With r2SCAN, we obtain for YNi2IrB [P4/mmm] a states at the Fermi level per eV per atom of its element (Y 4d) of 0.13, a states at the Fermi level per eV per atom of its element (Ni 3d) of 0.36, a states at the Fermi level per eV per atom of its element (Ir 5d) of 0.27 and a states at the Fermi level per eV per atom of its element (B 2p) of 0.20.
Calculations on triclinic Tl2SiSe3 [#2] with r²SCAN+rVV10 yield an electrons per atom (filled shells, Tl 6s) of 1.9, a band centre from the valence band top (filled shells, Tl 6s) of -4.39 eV, an electrons per atom (filled shells, Tl 6p) of 1.0, an electrons per atom (filled shells, Si 3p) of 2.3, an electrons per atom (filled shells, Se 4p) of 4.5 and a band centre from the valence band top (filled shells, Se 4p) of -2.34 eV.
With r2SCAN, we obtain for tetragonal Sr-Pd-Zn compound SrPd2Zn9 [#141] a permittivity at 633 nm (ε1) of -16 and a permittivity at 633 nm (ε2) of 18.
Calculations on cubic Sc6Zn2CN [#225] with r2SCAN yield a mean Bader charge (Sc) of 1.51 e, a mean Bader charge (Zn) of -2.30 e, a mean Bader charge (C) of -2.39 e and a mean Bader charge (N) of -2.06 e.
With r²SCAN+rVV10, we obtain for Cs3BaSr2Cl9 [P-3m1] a distance to the next valence band of 0.00 eV.
With r²SCAN+U, we obtain for rhombohedral Zn2FeSbO6 [#146] a bulk modulus of 199 GPa.
With r2SCAN, we obtain for tetragonal V-Ni-In compound VNi5In [#123] a states at the Fermi level per eV per atom of its element (V 3d) of 0.91, a states at the Fermi level per eV per atom of its element (Ni 3d) of 0.19, a states at the Fermi level per eV per atom of its element (In 5s) of 0.053 and a states at the Fermi level per eV per atom of its element (In 5p) of 0.14.
Calculations on monoclinic sodium antimonite [#15] with r2SCAN yield a volume of 15 Å³/atom.
Calculations on Ni2RhPt5 [Pbam] with r2SCAN yield a site moments (Ni) of 1.02 μB and a site moments (Rh) of 0.54 μB.
With r2SCAN, we obtain for monoclinic CuZnGe2O6 [#15] a distance to the next valence band of its spin of 0.50 eV.
Calculations on rhombohedral Ag4Sb3Se8 [#166] with r²SCAN+rVV10 yield a mean Bader basin volume (Ag) of 20.6 Å³, a mean Bader basin volume (Sb) of 20.7 Å³ and a mean Bader basin volume (Se) of 28.9 Å³.
With r²SCAN+U+rVV10, we obtain for monoclinic Cu2SbBr6 [#12] a calculated band gap with spin-orbit coupling of 0.00 eV.
Calculations on orthorhombic magnesium rhodium silicide Mg5Rh6Si [#65] with r2SCAN (remark: metallic, and in good metals electrons carry most of the heat) yield a bulk over shear modulus of 1.83, a longitudinal sound speed of 5.73 km/s, a transverse sound speed of 3.22 km/s, a mean sound speed of 3.58 km/s, a Debye temperature of 440 K and a minimum lattice thermal conductivity of 1.2 W/(m K).
With r2SCAN, we obtain for cubic perovskite BaRuO3 [Pm-3m] a magnetisation of 0.40 T and a spin polarisation at Fermi level of -58 %. As measured, it has a saturation moment per atom of 0.16 μB (3C cubic perovskite).
With r²SCAN+rVV10, we obtain for trigonal Rb2ZrAs2S6 [#147] an elastic constant (C11) of 79.4 GPa, an elastic constant (C12) of 36.6 GPa, an elastic constant (C13) of 15.3 GPa, an elastic constant (C33) of 44.3 GPa, an elastic constant (C44) of 13.9 GPa and an elastic constant (C14) of 2.8 GPa.
With r2SCAN, we obtain for monoclinic Sr-Zn-Ga compound Sr2Zn3Ga [#8] an elastic constant (C11) of 62.2 GPa, an elastic constant (C12) of 28.8 GPa, an elastic constant (C13) of 18.7 GPa, an elastic constant (C22) of 95.3 GPa, an elastic constant (C23) of 27.1 GPa and an elastic constant (C33) of 64.0 GPa.
Calculations on orthorhombic lanthanum platinum germanide La2Pt8Ge [#38] with r2SCAN yield a quadrupole coupling size (Ge) of 31.5 MHz and a highest NQR line (Ge) of 4.85 MHz.
With HSE06, we obtain for MnCr2SnO6 [R3] a calculated least direct gap of 3.37 eV and a calculated band gap with spin-orbit coupling of 3.33 eV.
Calculations on rhombohedral Ca-Pd-Al compound CaPd6Al12 [#166] with r2SCAN yield a formation energy of -0.6 eV/atom.
With r2SCAN, we obtain for orthorhombic calcium zinc oxide CaZnO2 [#33] a volume of 14 Å³/atom.
With r2SCAN, we obtain for tetragonal Ba-Mg-Au compound Ba2MgAu7 [#115] a unscreened plasma energy of free electrons of 4.25 eV, a least unscreened plasma energy over polarisations of 4.11 eV, a plasmonic quality −ε1/ε2 at 633 nm of 0.64, a sunlight absorbed by an opaque piece of 39 %, a daylight through a 10 nm film of 43 % and a width of hyperbolic range of 0.00 eV.
With r²SCAN+rVV10, we obtain for monoclinic C4H12Cl3CuN2 [#15] a volume of 10 Å³/atom. Experiment gives C4H12Cl3CuN2 (C2/c) a volume of 10.12 Å³/atom (100 K, diffraction).
With r²SCAN+rVV10, we obtain for triclinic C20H16FeN6O10 [#2] a site moments (Fe) of 3.50 μB.
With r2SCAN, we obtain for monoclinic strontium ytterbium americium oxide Sr2YbAmO6 [#14] a calculated least direct gap of 0.81 eV.